DFT results

EAM (force field) predicts that hexagonal CoCu [P6̄m2] has a shear modulus (Hill average) of 61.00 GPa, a Young's modulus (Hill average) of 159.9 GPa, an elastic constant C11 of 236.4 GPa, an elastic constant C12 of 120.6 GPa, an elastic constant C13 of 71.90 GPa and an elastic constant C33 of 267.8 GPa.

r²SCAN predicts that cubic indium monosulfide [Fm3̄m] has a density of 5.443 g/cm³, a mean distance to the nearest neighbour of 2.819 Å, a lattice constant a of 5.638 Å and a shortest distance from In to another atom of 2.819 Å. In experiments on InS (orthorhombic, Pnnm), the density is 5.2 g/cm³ (298 K).

r²SCAN gives orthorhombic AgMg₂GaSe₄ [Pmn2₁] (+3.6% biaxial strain in the (010) plane, other dimensions held) a calculated band gap of 1.8 eV.

PBEsol+D3(BJ)-ATM gives B3 beryllium sulfide (-3% uniaxial strain along [001], other dimensions held) an electron effective mass of 0.36 m_e.

r²SCAN predicts that tetragonal Ba₃HfSn₂O₉ [P4/mmm] (-2% biaxial strain in the (001) plane) has an energy relative to the unstrained cell of 13.76 meV/atom and a mean in-plane stress, positive in tension of -7.726 GPa.

PBEsol predicts that B2 TiOs [Pm-3m] has a density of states within about 0.2 eV of the Fermi level of 0.213 states/eV per atom.

GW (G₀W₀@PBE) gives hexagonal WMoS₄ [P6̄m2] (+3% biaxial strain in the (0001) plane) a calculated band gap of 0.9 eV. As measured, unstrained WMoS4 (alloy, P63/mmc) has a band gap of 1.4 eV (photoluminescence at ambient conditions).

r²SCAN predicts that monoclinic Pb₂ZrSnSe₆ [Cm] (+0.75% shear strain between [100] and [010]) has a calculated band gap of 1.0 eV.